Simulation summary

formula & symmetry & theory & result & experimental value \\
\hline
Ba2SbTaO6 & P4/mmm & MACE-MPA-0 (machine-learned potential) & shear modulus (Hill average) 54.37 GPa; Young's modulus (Hill average) 140.2 GPa; elastic constant C11 220.2 GPa; elastic constant C12 62.06 GPa; elastic constant C13 67.97 GPa; elastic constant C33 167.3 GPa & - \\
ordered HfS1.5Se0.5 & P3m1 & PBE+D3(BJ) & shear modulus (Hill average) 28.16 GPa; Young's modulus (Hill average) 68.23 GPa; elastic constant C11 140.3 GPa; elastic constant C12 26.64 GPa; elastic constant C13 8.68 GPa & - \\
wurtzite AlSb & - & AM05 & shear modulus (Hill average) 29.42 GPa; Young's modulus (Hill average) 74.48 GPa; elastic constant C11 96.28 GPa; elastic constant C12 35.80 GPa; elastic constant C13 25.69 GPa & AlSb (F-43m): shear modulus 31.9 GPa, Young's modulus 83 GPa (polycrystal, 298 K) \\
lonsdaleite (C) & - & PET-MAD-S 1.6 (machine-learned potential) & shear modulus (Hill average) 493.4 GPa; Young's modulus (Hill average) 1050 GPa; elastic constant C11 1103 GPa; elastic constant C12 83.83 GPa; elastic constant C13 12.26 GPa; elastic constant C33 1187 GPa & C (diamond, Fd-3m): shear modulus 535.7 GPa, Young's modulus 1200 GPa (298 K) \\